Calculated properties

Compound & Symmetry & Case & lab value & Functional & Remark & Result \\
\hline
Al5PAs4 & Imm2 & - & - & DFT-r2SCAN & - & atomic volume 22 Å³ per atom \\
SiH$_{2}$Br$_{2}$ & C2/c & P = 4 GPa & - & r²SCAN+D3(BJ) & doubtful & m$_{h}$* (harmonic average over directions) 1.280 m₀ \\
K$_{2}$LiSb & Cmcm & - & - & optPBE-vdW & - & lowest ω$_{opt}$(Γ) (< 0 if imaginary) 59.09 cm-1 \\
RuGa2 & Fddd & - & - & DFT-PBEsol & doubtful: the gap is so narrow that the bands may be crossed or inverted & calculated direct band gap 0.973 eV \\
C$_{20}$H$_{12}$F$_{2}$N$_{4}$O$_{4}$ & Cc & - & - & DFT (LDA) & doubtful: the cells may differ in a second way, such as a distortion that only some of them made, so their differences needn't come from the stated change & m$_{h}$* (harmonic average over directions) 7.226 m₀ \\
Ta$_{2}$MnOs & P4/mmm & - & - & SOGGA & - & magnetization M 0.1 Bohr magnetons per atom \\
MgTiRh$_{4}$Zn$_{2}$ & I-4m2 & - & - & DFT-PBEsol & - & average DOS within approximately ±0.4 eV of the Fermi level 0.413 states/eV per atom; modulus of rigidity (Hill average) 83.09 GPa; aggregate Young's modulus Y (VRH) 217.2 GPa; highest Γ-point phonon frequency of the simulation cell 351.9 cm-1; energy relative to the P4/mmm ordering with 100% unlike pairs 11.67 meV per atom; Hill-averaged Poisson ratio 0.307 \\
Ni2CuIn5 & Imm2 & at 12 GPa & - & DFT-PBEsol & - & atomic volume 17 Å³ per atom \\
carbon dioxide & P4$_{2}$/mnm & P = 2 GPa & CO2 (Pa-3) at ambient pressure: volume = 14.82 Å³/atom (150 K, diffraction) & HSE06+D3 & - & atomic volume 13 Å³ per atom \\
ScHfCoZn & P4mm & spins ferromagnetic & - & DFT-r2SCAN & - & average DOS within approximately ±0.4 eV of the Fermi level 0.533 states/eV per atom; spin polarization P close to the Fermi level 17.41 % \\
La$_{4}$Ti$_{3}$O$_{12}$ & R-3 & - & band gap = 3.95 eV (powder, diffuse reflectance onset) & DFT-PBEsol & - & calculated direct band gap 2.953 eV \\
Sn$_{5}$Se$_{5}$S & Cm & - & - & DFT-r2SCAN & - & average DOS within approximately ±0.4 eV of the Fermi level 0.362 states/eV per atom \\
Y2SeH4 & R-3m & - & - & MACE-MPA-0 (machine-learned potential) & - & atomic volume 13 Å³ per atom \\
PbMg$_{2}$Se$_{2}$Te & Immm & under uniaxial strain of +1.5% in the [001] direction & - & DFT-r2SCAN & - & calculated band gap E$_{g}$ 0.9 eV \\
V$_{5}$S$_{4}$Se$_{6}$ & P3m1 & under uniaxial strain of -3.6% in the [1-100] direction & - & r²SCAN+D3(BJ) & - & avg. transverse strain ε$_{T}$ 0.834 % \\
Rb2SrSn2S4 & C2/m & -1% biaxial strain in the (001) plane & - & PET-OMAD-S (machine-learned potential) & - & strain energy per atom 1.107 meV per atom; mean biaxial stress (tension positive) -0.589 GPa \\
urea (CH$_{4}$N$_{2}$O) & P-42$_{1}$m & - & - & HSE06+D3 & - & electron effective mass m* 0.78 m₀ \\
Mn$_{5}$B$_{2}$ & C2/c & under uniaxial strain of +2% in the [010] direction & - & DFT-HSE06 & - & calculated band gap E$_{g}$ 0.0 eV \\
Mg$_{8}$Cu$_{5}$AuGe$_{2}$ & C2/m & - & - & DFT-r2SCAN & - & distance from gold to the closest atom in its first coordination shell 2.754 Å; longest Au–neighbour distance in the first coordination sphere 2.766 Å \\
rhombohedral lanthanum aluminum oxide & - & sheared by +3.6% between the [1-100] and [11-20] axes & unstrained LaAlO3 (R-3c): band gap = 5.6 eV (single crystal, optical measurement) & DFT-PBEsol & - & calculated band gap E$_{g}$ 3.6 eV \\
LiCrTe2 & R-3m & - & - & DFT-r2SCAN & doubtful: the cell is unstable against strain in DFT & C11 64.03 GPa; C12 16.14 GPa; C13 16.11 GPa; C33 107.5 GPa; C44 -7.58 GPa \\
WNb3S4Se2Te2 & P3m1 & - & - & r²SCAN+D3(BJ) & - & atomic volume 21 Å³ per atom \\
Pt$_{2}$Cu$_{2}$Ga & R-3m & - & - & DFT-PBEsol & - & average DOS within approximately ±0.2 eV of the Fermi level 0.563 states/eV per atom; modulus of rigidity (Hill average) 57.61 GPa; aggregate Young's modulus Y (VRH) 157.1 GPa; C11 292.6 GPa; C12 164.3 GPa; C13 126.4 GPa \\
Hf$_{2}$Pt$_{2}$Co$_{2}$ZnGa & P-4m2 & under uniaxial strain of +2.25% in the [110] direction & - & DFT-PBEsol & - & lattice parameter a 4.397 Å; c 6.076 Å; density 14.15 g cm⁻³; average nearest-neighbor distance 2.669 Å; distance from hafnium to the closest atom in its first coordination shell 2.665 Å; longest Hf–neighbour distance in the first coordination sphere 2.680 Å \\